Calculated properties

1. BaTb2Se4 (No. 62): r²SCAN bulk modulus B 55 GPa
2. TaBe3 (No. 166): r²SCAN bulk modulus B 170 GPa
3. Cu2ZnGeSe2S2 (C2): r²SCAN bulk modulus B 75 GPa
4. YPd2Ga (No. 62): r²SCAN bulk modulus B 119 GPa
5. LiPtGe (No. 62): PBEsol bulk modulus B 92 GPa
6. ZnIn2SeS3 (No. 10): r2SCAN+rVV10 bulk modulus B 41 GPa
7. lanthanum trifluoride (No. 194): r²SCAN bulk modulus B 122 GPa [expt.: LaF3 (P-3c1): bulk modulus = 100 GPa]
8. ZrMn2 (No. 194): r²SCAN bulk modulus B 85 GPa [expt.: bulk modulus = 150 GPa (powder, high-pressure X-ray diffraction)]